Nb$_2$O$_5$ [C2/m], [001]–[010] shear strain: +4.5% by DFT-r2SCAN => calculated band gap 2.97 eV [measured: unstrained Nb2O5 (orthorhombic, Pbam): band gap 3.5 eV]
In2Ga4P3Sb3 [P3m1] by DFT (LDA) (remark: doubtful: it includes the strain energy of another functional's geometry) => formation energy -0.14 eV/atom
Fe$_2$PdAl$_2$B$_2$ [Cmmm] by PBEsol+DMFT => largest lasting moment of a d shell in the paramagnet 0.690 μB, largest instantaneous moment of a d shell 1.772 μB, mass enhancement of the quasiparticles 2.119
Pd$_2$Cu$_2$Sn [C2/m], +2% (001) biaxial strain by WC+SOC => density of states within about 0.2 eV of the Fermi level 0.404 states/eV per atom
Zn$_2$Cd$_4$Se$_3$Te$_3$ [Cm] by PET-OMat-S (machine-learned potential) => lowest optical phonon at the zone centre (negative if imaginary) 34.91 cm⁻¹
VPt [Pm-3m] by r2SCAN+rVV10 => formation energy -0.38 eV/atom
BaPtBiO6 [P312] by mTASK => density of states within about 0.2 eV of the Fermi level 0.869 states/eV per atom
Sb$_2$STe$_2$ [C2/m] by mBEEF => density of states within about 0.2 eV of the Fermi level 0.320 states/eV per atom
Ca3GeO5 [P-43m], on the lattice of Sr3GeO5 by DFT-HSE06 => calculated band gap 3.63 eV
Hf$_2$Zr$_2$NbN$_5$ [R$\bar{3}$m] by PET-OMat-S (machine-learned potential) => shear modulus (Hill average) 131.2 GPa, Young's modulus (Hill average) 334.7 GPa, elastic constant C11 410.6 GPa, elastic constant C12 152.8 GPa, elastic constant C13 183.6 GPa, elastic constant C33 374.4 GPa
CoAg [R-3m], at 4 GPa by DFT (LDA) => density of states within about 0.2 eV of the Fermi level 1.209 states/eV per atom, mean Fermi velocity 3.080 10⁵ m/s, spin polarisation near the Fermi level -74.61 %, largest spin moment on one atom 1.672 μB, magnetocrystalline anisotropy (positive for an easy axis) -0.102 meV/atom, magnetocrystalline anisotropy per volume (positive for an easy axis) -1.224 MJ/m³
Fe2ZnAl [I4/mmm], spins ferromagnetic by DFT (LDA) => magnetic moment 0.95 μB/atom
Ti3TaTl2C2 [P3m1], at 1.5 GPa by DFT-HSE06 => calculated band gap 0.00 eV
HfAuZn$_4$ [P6/mmm], -2.4% [0001] uniaxial strain by DFT-r2SCAN => mean transverse strain 0.628 %
TaAu [Cmme] by DFT-PBEsol (remark: without LO-TO splitting) => highest zone-center phonon 185 cm-1
Ag$_2$ZnAl$_2$S$_5$ [Cm] by evGW0@r2SCAN => calculated smallest direct gap 2.622 eV
Ge$_2$S$_2$SeTe [Pm], +1.5% (100) biaxial strain by HSE06+D3(BJ) => calculated band gap 0.00 eV
C14H12CoN2O10 [P-1], at 8 GPa by DFT (LDA) => magnetic moment 0.00 μB/atom
Pb2P2O7 [C2/m] by DFT-HSE06 => calculated smallest direct gap 4.493 eV, hole mass (harmonic mean over directions) 0.766 m_e, median energy of the optical transitions 9.850 eV
Zr2PdCu [P4/mmm], -1% uniaxial strain along [110] by EAM (force field) (remark: doubtful: it relaxed to a cell whose proportions differ from the given one's by over 8%) => volume 18.0 Å³/atom
V2Cu [Fmmm], +2.4% biaxial strain in the (001) plane, other dimensions held by WC => calculated band gap 0.00 eV
InAlTeSe$_2$ [Cm] by TASK => calculated band gap 1.21 eV
Cs$_2$NbVS$_4$ [P$\bar{6}$m2] by DFT-PBEsol => formation energy -1.06 eV/atom
Mg$_2$In$_2$O$_5$ [P6$_3$/mmc] by SCAN (remark: doubtful) => hole mass (harmonic mean over directions) 3.429 m_e
Co$_6$Zn$_3$Al$_2$Ga [Cmmm] by PET-OMat-S (machine-learned potential) => lowest optical phonon at the zone centre (negative if imaginary) 89.88 cm⁻¹
AuPSe2 [Pm] by vdW-DF3-opt2 => density of states within about 0.2 eV of the Fermi level 0.129 states/eV per atom
TaW$_2$Pt [Fm$\bar{3}$m] by BEEF-vdW (remark: without LO-TO splitting) => highest zone-center phonon 175 cm-1
Ag$_4$Cd$_2$SiGeS$_8$ [Pm], -2% (001) biaxial strain by DFT-r2SCAN (remark: doubtful: two programs disagree under PBEsol) => hole mass (harmonic mean over directions) 0.943 m_e
CdO [Fm-3m], +1.5% uniaxial strain along [001] by PET-OMAD-S (machine-learned potential) (remark: without LO-TO splitting) => highest zone-center phonon 276 cm-1 [measured: unstrained CdO (rocksalt, Fm-3m): highest zone-centre phonon 262 cm⁻¹ (infrared measurements)]
CaPt2Al [P4/mmm] by SevenNet-l3i5 (machine-learned potential) => formation energy -0.97 eV/atom
K$_2$TeO$_2$F$_4$ [I4/m], using the Rb$_2$TeO$_2$F$_4$ cell parameters by DFT-HSE06 => calculated smallest direct gap 5.371 eV
WReS$_2$Te$_2$ [Cm] by r2SCAN+D3(BJ)-ATM => calculated band gap 0.00 eV